DFT results

| compound | symmetry | system | method | calculated min. direct gap [eV] | measured |
|---|---|---|---|---|---|
| (001)-oriented scandium orthotantalate surface | P2_1, no. 4 | 5.1 Å film | DFT-r2SCAN | 3.853 | - |
| baryte (barium sulphate) | - | (100) surface, 4.4 Å film | DFT-HSE06 | 6.580 | - |
| Bi3SbS2Te4 | Pm, no. 6 | sheet, 2 layers | HISS | 0.839 | - |
| In3Ga3STe5 | Cm, no. 8 | sheet, 2 layers | HSE06+D3(BJ) | 1.660 | - |
| SrTaF7 (strontium tantalum fluoride) | P2_1/m, no. 11 | (010) surface, 14.4 Å film | DFT-HSE06 | 7.608 | - |
| Y2ScAlO6 | R-3 | - | HSE03 | 5.799 | - |
| BZrN2Cl | I-4m2 | (100) surface, 3.9 Å film | DFT-r2SCAN | 3.274 | - |
| (100)-oriented InAl2As2Sb surface | I-4m2, no. 119 | 6.3 Å film | DFT-HSE06 | 1.052 | - |
| Li-Zr-Rh-Sn compound LiZrRhSn | F-43m, no. 216 | - | DFT-HSE06 | 2.331 | - |
| (100)-oriented ordered InP0.4As0.6 surface | I-4m2, no. 119 | 4.2 Å film | DFT-HSE06 | 2.236 | InP0.4As0.6 (alloy, F-43m): band gap 0.79 eV (film, 77 K, photoluminescence) |
| CuCdGaS3 (copper cadmium gallium sulfide) | Cm, no. 8 | (010) surface, 5.7 Å film | DFT-HSE06 | 2.327 | - |
| CdSe | P42/mnm | (001) surface, 10.8 Å film | HSEsol | 2.009 | bulk CdSe (hexagonal, P63mc): band gap 1.74 eV |
| RbBaBr3 (rubidium barium bromide) | Pmmn, no. 59 | - | DFT (LDA) | 3.786 | - |
| (11-20)-oriented Sr2AsI surface | R-3m, no. 166 | 13.7 Å film | PBEsol+D3 | 1.297 | - |
| RbIrTe2 (rubidium iridium telluride) | R-3m, no. 166 | - | DFT-PBEsol | 0.885 | - |
| RbCdIrCl6 (rubidium cadmium iridium chloride) | P312, no. 149 | (11-20) surface, 13.0 Å film | DFT-HSE06 | 2.536 | - |
| SnPtS3Se | Cm, no. 8 | - | DFT (LDA) | 1.144 | - |
| discandium trisulfide | P-3m1, no. 164 | sheet, 3 layers | rev-vdW-DF2 | 2.165 | bulk Sc2S3 (Fddd): band gap 2.8 eV |
| In3Al2Sb5 | Imm2 | - | DFT (LDA) | 0.209 | - |
| NaAlSe2 | C2/c | (010) surface, 13.2 Å film | MS1 | 3.528 | - |
| SnGe2Te6 | C2/c, no. 15 | - | MS1 | 0.562 | - |
| Na2Nb2Se3S | P3m1 | (11-20) surface, 5.2 Å film | WC | 0.212 | - |
| Pb2O3 | Pnma | (001) surface, 8.8 Å film | mBEEF | 1.136 | - |
| (100)-oriented Ca4BiTe2Br surface | I4/mmm, no. 139 | 15.7 Å film | HISS+SOC | 1.714 | - |